AM05 gives a neutral Ag vacancy defect (site 3 of 3) in MgAg2 (space group C2/m, monoclinic) (36-site supercell, μ_Ag at the Ag-rich limit) (remark: doubtful: it includes the strain energy of another functional's geometry) a formation energy E_f of 1.2 eV.
r²SCAN+D3(BJ) predicts that Pb3SnGe2P6 (space group P31m, trigonal) has a conduction-band effective mass of 0.33 m_0.
GGA-PBEsol gives Nb2Cr2CN (space group P2_1/m, monoclinic) a formation enthalpy of -0.6 eV atom⁻¹.
vdW-DF-cx predicts that the (001) surface of FeCo2 (space group Cmcm) (4.1 Å film) has a work function φ of 4.8 eV.
LDA gives the (111) face of La2MnGa6 (space group Fm-3m, cubic) (film thickness 5.1 Å) (remark: doubtful: it includes the strain energy of another functional's geometry) a surface formation energy of 1.3 J/m².
AM05 predicts that the (010) face of ordered Ta0.5Nb0.5 (space group Cmmm, orthorhombic) (film thickness 9.3 Å) (remark: doubtful: it includes the strain energy of another functional's geometry) has a surface formation energy of 2.6 J/m².
GGA-PBEsol predicts that the (001) surface of rock-salt SnSe (space group Fm-3m) (6.0 Å film) has an E_vac − E_CBM of 3.4 eV. When SnSe (orthorhombic (GeS-type, Pnma)) is measured, the electron affinity is 4.03 eV ((100) face, photoemission plus optical absorption).
GGA-PBEsol gives the (110) face of AgSn2 (space group I4/mmm, tetragonal) (film thickness 11.4 Å) (remark: doubtful) a density of states within about 0.2 eV of the Fermi energy of 0.578 states/eV per atom.
r²SCAN predicts that the (110) face of gamma-cuprous chloride (film thickness 5.6 Å) has a valence band maximum below the vacuum level of 5.5 eV.
GGA-PBEsol gives RhPt3 (space group Pm-3m) a volumetric mass density of 19.52 g/cc, an average nearest-neighbor distance of 2.745 Å, a lattice parameter along the a axis of 3.883 Å, a Pt–neighbour distance averaged over the 12 closest atoms of 2.745 Å and a Rh–neighbour distance averaged over the 12 closest atoms of 2.745 Å.
PW91 predicts that Sb incorporated on the Si sublattice (next to 2 Ni, 4 Pt and 2 Si) in Pt3NiSi4 (space group Pm, monoclinic) (with 25% antimony) has a density of states within about 0.4 eV of the Fermi energy of 0.318 states/eV per atom.
GGA-PBE gives LiSbSe2 (space group P2_1/m, monoclinic) an incompressibility of 24 GPa.
MACE-MPA-0+D3(BJ) (machine-learned potential) gives HfSSe (space group P3m1) a V/N of 23 Å^3/atom.
PET-MAD-S 1.6 (machine-learned potential) predicts that ordered Al0.75Ga0.25F3 (space group Im-3m, cubic) has a V/N of 12 Å^3/atom.
GGA-PBE predicts that a neutral As antisite on the In site in ordered In0.5Ga0.5As0.5Sb0.5 (space group R3m, rhombohedral) (calculated in a cell of 28 atoms) has an average outward movement of the atoms coordinating the defect site of -0.019 Å and a maximum atomic displacement in the host lattice of 0.040 Å.
LDA predicts that Ge2Sb2Se5 (space group P-3m1, trigonal) (remark: doubtful: the gap is so narrow that the bands may be inverted) has a conduction-band effective mass of 0.14 m_0.
GGA-PBEsol gives CdMnS2 (space group R3m) a maximum site-projected spin moment of 4.079 Bohr magnetons.
PBE0@PBE predicts that the (010) face of ordered In0.5Ga0.5N (space group Cm, monoclinic) (film thickness 8.4 Å) has a valence band maximum below the vacuum level of 6.6 eV.
HSE03 gives the (001) face of ordered RuGe0.5Si0.5 (space group P2_1, monoclinic) (film thickness 9.5 Å) (remark: doubtful: the step to a band edge, which was taken from another method's bands, may not hold here) an E_vac − E_CBM of 4.6 eV.
GGA-PBEsol gives ScInGaN3 (space group P3m1, trigonal) a conduction-band effective mass of 0.37 m_0.
GGA-PBE gives Cd incorporated on the In sublattice in InAlS3 (space group R3c, rhombohedral) (1 out of 6) a lattice parameter along the a axis of 6.363 Å, a lattice parameter c of 17.05 Å, an avg. dopant–NN distance (6 neighbors) of 2.690 Å and a volumetric strain based on volume per atom of 0.031 %.
GGA-PBE predicts that the (100) face of ordered Cd0.4Zn0.6Se0.8Te0.2 (space group Imm2, orthorhombic) (film thickness 6.3 Å) has a valence band maximum below the vacuum level of 5.5 eV.
PW91 gives a neutral Zn vacancy in Mg3Zn2O5 (space group C2/m) (30-atom cell) a theoretical widest band gap in the vicinity of the Fermi level of 2.786 eV and a theoretical energy of the lowest unoccupied state relative to the highest occupied state of 0.000 eV.
GGA-PBEsol predicts that silver aluminum oxide (space group C2/m, monoclinic) has a volumetric mass density of 6.672 g/cc, an average nearest-neighbor distance of 2.079 Å and an Ag–neighbour distance averaged over the 6 closest atoms of 2.558 Å.
GGA-PBEsol gives the (001) surface of zabuyelite (Li2CO3) (space group C2/c) (5.8 Å film) an E_vac − E_CBM of 0.5 eV.
GGA-PBEsol predicts that the (010) face of antimony(III) telluride (space group Immm, orthorhombic) (film thickness 12.5 Å) has an average nearest-neighbor distance of 2.961 Å, a z_max − z_min of the slab's atomic positions of 9.919 Å and a minimum interatomic distance of 2.912 Å.
PBEsol+D3(BJ) predicts that a 2D slab of BiSbTe3 (space group R3m, rhombohedral) (number of layers: 1) has a directionally averaged hole effective mass (harmonic mean) of 0.330 m_0.
GGA-PBE gives a (110) surface slab of LiPd2Sn (about 9 Å thick, with gallium in place of the outermost tin) an average nearest-neighbor distance of 2.620 Å, a vertical distance between the top and bottom atoms of 6.925 Å and a substituent–host nearest-neighbor distance in the film of 2.624 Å.
GGA-PBEsol gives the (100) surface of orthorhombic ZnGeN2 (space group Pna21) (8.3 Å film) an E_vac − E_CBM of 4.5 eV.
r²SCAN+D4 gives Sb incorporated on the S sublattice in ordered GaTe0.5Se0.25S0.25 (space group P3m1, trigonal) (1 out of 4) a theoretical widest band gap in the vicinity of the Fermi level of 0.441 eV and a theoretical energy of the lowest unoccupied state relative to the highest occupied state of 0.000 eV.
GGA-PBEsol predicts that a neutral P vacancy in NbSiP (space group P4/nmm) (24-atom cell) has a density of states within about 0.4 eV of the Fermi energy of 0.279 states/eV per atom.
SevenNet-0 (machine-learned potential) gives InAlO3 (space group Cm) a Debye characteristic temperature from elastic data of 379.5 K.